formula & symmetry & case & functional & remark & result & measured \\
\hline
orthorhombic GaAl₂PAs₂ & Imm2, No. 44 & v_{As}⁰ center, relative to the pure elements, supercell of 30 atoms & PBE+D3(BJ) & doubtful: it includes the strain energy of another functional's geometry & defect formation enthalpy ΔH_f 3.99 eV & - \\
rhombohedral BiSbSe₃ & R3m, No. 160 & - & PBEsol+D3 & - & V/N 26.8 A^3/atom & - \\
trigonal Ge₆SiC(112̄0) surface & P3m1, No. 156 & d_slab = 9.6 Å & PBE & - & ionization potential 4.41 eV & - \\
monoclinic InGa₃N₄(010) surface & Cm, No. 8 & d_slab = 4.9 Å & optB86b-vdW & - & calculated electronic band gap 0.84 eV & InGa3N4 (alloy, P63mc): band gap = 2.55 eV (film, 105 nm, 295 K, optical transmission) \\
ZrSnS₂Te₂ & - & 2D sheet & PBEsol & - & density of states within about 0.4 eV of the Fermi energy 0.293 states/eV per atom & - \\
trigonal TaNb₂CN₂ & P3m1, No. 156 & - & PBE & - & formation energy from the elements -0.89 eV per atom & - \\
trigonal Hf₂TiCN₂ & P3m1, No. 156 & v_{N}⁰ center (site 4 of 4), periodic cell with 36 atoms & PBE & - & density of states within about 0.4 eV of the Fermi energy 0.298 states/eV per atom & - \\
Pt2CuZn & Fm-3m & (110) surface, 8.5 Å film & PBE & doubtful & density of states within about 0.2 eV of the Fermi energy 0.390 states/eV per atom & - \\
orthorhombic CaAg & Cmcm, No. 63 & - & r2SCAN+rVV10 & doubtful: it includes the strain energy of another functional's geometry & formation energy from the elements -0.28 eV per atom & formation enthalpy = -56 kJ/mol (alpha-TlI type, solution calorimetry) \\
trigonal bismuth tellurium iodide & P3m1, No. 156 & 2D sheet, 2L & r2SCAN+D3(BJ) & - & mean nearest-neighbour (NN) spacing 3.117 Å; thickness excluding van der Waals radii 10.85 Å; mean interlayer spacing ⟨d⟩ 7.068 Å & - \\
trigonal Zn₂SeTe & P3m1, No. 156 & - & LAK & doubtful: it includes the strain energy of another functional's geometry & formation energy from the elements -0.67 eV per atom & - \\
rhombohedral cesium triiodogermanate & R3m, No. 160 & v_{Cs}⁰ center, periodic cell with 45 atoms & r2SCAN & - & average outward breathing displacement of the defect's nearest neighbours 0.090 Å; maximum atomic displacement in the host lattice 0.165 Å & - \\
β-InSe & P63/mmc & sheet, 1 layer & PBE+D3(BJ) & - & mean nearest-neighbour (NN) spacing 2.660 Å; thickness excluding van der Waals radii 5.389 Å; lattice constant a 4.021 Å & - \\
monoclinic TaNbP₂ & Cm, No. 8 & - & PET-OMat-S (machine-learned potential) & - & formation energy from the elements -0.95 eV per atom & - \\
MoGeSi & I4mm & (100) surface, 8.2 Å film & PBE & - & surface energy σ 2.22 J m-2 & - \\
cubic MnPd₂Li & Fm3̄m, No. 225 & - & PBEsol & - & net spin moment 1.11 μ_B/atom & - \\
GaAlN2 & P3m1 & neutral Al-on-Ga antisite, under -2% of biaxial strain in the (0001) plane, 36-atom cell, from the pure elements & PET-OMat-S (machine-learned potential) & - & defect formation enthalpy ΔH_f -2.01 eV & - \\
rhombohedral Al₂PAs(112̄0) surface & R3m, No. 160 & d_slab = 5.9 Å & HSE06@PBE & - & ionization potential 5.87 eV & - \\
monoclinic VNbAs₂Br₂ & Cm, No. 8 & 2D sheet, 2L & PBE+D3(BJ) & - & density of states within about 0.2 eV of the Fermi energy 0.688 states/eV per atom; degree of spin polarisation around E_F -26.47 %; largest local magnetic moment (spin contribution) 1.066 μB & - \\
InGaPAs & P3m1 & (11-20) surface, 6.1 Å film & HSEsol & - & calculated electronic band gap 1.61 eV & - \\
tetragonal Ru₂Al₃ & I4/mmm, No. 139 & - & PBE & - & density of states within about 0.4 eV of the Fermi energy 0.324 states/eV per atom & - \\
monoclinic Al₄GeO₈(001) surface & C2/m, No. 12 & d_slab = 7.6 Å & PBE & - & E_vac − E_CBM 4.89 eV & - \\
tetragonal hafnium titanate(110) surface & I4₁/amd, No. 141 & d_slab = 7.2 Å & PBE & - & mean nearest-neighbour (NN) spacing 1.879 Å; film thickness measured between the outermost atomic centers 6.781 Å; smallest interatomic separation 1.819 Å & - \\
hexagonal InGaTe₂ & P6̄m2, No. 187 & v_{Te}⁰ center (next to 3 Ga), relative to the pure elements, supercell of 32 atoms & PBE+D3(BJ) & - & defect formation enthalpy ΔH_f 2.11 eV & - \\
tetragonal Ge₂CO₂ & I4̄m2, No. 119 & 2D sheet, 3L & MACE-MPA-0+D3(BJ) (machine-learned potential) & - & cleavage energy E_cl 0.79 J m-2 & - \\
hexagonal hafnium(III) nitride & P6₃/mmc, No. 194 & - & vdW-DF-C09 & doubtful & avg. Fermi velocity v_F 5.114 10⁵ m/s & - \\
tetragonal Hf₃Zr₄C₂N₅ & I4mm, No. 107 & O_{N} center (next to 1 Hf and 5 Zr), x_O = 20% & RPBE & - & density of states within about 0.4 eV of the Fermi energy 0.297 states/eV per atom & - \\
monoclinic PdSeS & P2₁/c, No. 14 & - & PBEsol & doubtful & b lattice parameter 7.602 Å; c-axis lattice parameter 5.589 Å & - \\
tetragonal MgCuO₂ & I4₁/amd, No. 141 & v_{Mg}⁰ center, relative to the pure elements, supercell of 32 atoms & PET-MAD-S 1.6 (machine-learned potential) & - & defect formation enthalpy ΔH_f 6.98 eV & - \\
CoCu & C2/m & - & PBEsol & - & V/N 10.9 A^3/atom & - \\
high-temperature clinoenstatite (magnesium metasilicate) & - & (001) facet, d_slab = 9.9 Å & HSE06@PBE & - & E_vac − E_CBM 2.78 eV & - \\
rutile titanium(IV) oxide(110) surface & P4₂/mnm, No. 136 & d_slab = 9.7 Å & r2SCANh & - & calculated min. direct gap 2.580 eV & bulk TiO2 (rutile, P42/mnm): smallest direct gap = 3.2 eV \\